Simulation summary

In the lab, SrSe (Fm-3m) shows an electronic permittivity of 4.24.
Q: What does r2SCAN give for rock-salt SrSe (space group Fm-3m)?
A: The high-frequency dielectric constant ε∞ (r2SCAN) is 4.69.

Task: estimate the HSE06 result for BiRaCs (space group P4/nmm, #129).
Answer: theoretical energy band gap 0.75 eV

Task: estimate the the free ion's multiplets result for Rb2KHoF6 (space group Fm-3m).
Answer: 300 K effective moment of the f-block ion in the free-ion limit 10.5 μ_B

Q: What does r2SCAN give for Bi2SiO5 (space group P-1)?
A: The theoretical energy band gap is 3.46 eV.

Q: What does G0W0 from r²SCAN give for caesium auride (CsAu) (space group Pm-3m, #221) (start: r²SCAN)?
A: The smallest direct quasiparticle gap from G0W0 on top of r2SCAN is 2.84 eV and the minimum direct gap minus fundamental gap from G0W0 on top of r2SCAN is 0.57 eV.

Q: What does r²SCAN+rVV10 give for Ni2TeO6 (space group P-31m, #162)?
A: The cell volume per atom is 9.6 A^3/atom.

Q: What does r2SCAN give for PtKCsP2 (space group Cmcm, #63)?
A: The cell volume per atom is 28.6 A^3/atom.

Task: estimate the r²SCAN+rVV10 result for Ba2Zn2TiN4 (space group P42/mcm).
Answer: formation energy per atom -0.83 eV atom⁻¹

Task: estimate the r2SCAN result for MgLaLi2 (space group F-43m, #216).
Answer: formation energy per atom 0.09 eV atom⁻¹

Experiment gives AlO(OH) (Pnma) a volume of 7.38 Å³/atom (diffraction).
Task: estimate the PBE0 result for AlO(OH) (space group Cm).
Answer: cell volume per atom 7.2 A^3/atom

Q: What does r2SCAN give for CuPtSc (space group P-62m, #189)?
A: The theoretical density is 10.11 g cm⁻³, the E_compound − E_competing phases is 80 meV/atom, the E_coh per atom is 5.33 eV atom⁻¹ and the DOS at EF is 0.54 per eV per atom.

Q: What does r2SCAN give for SnRh2Zr2 (space group P4/mbm, #127)?
A: The theoretical density is 9.03 g cm⁻³, the E_coh per atom is 5.93 eV atom⁻¹ and the DOS at EF is 0.45 per eV per atom.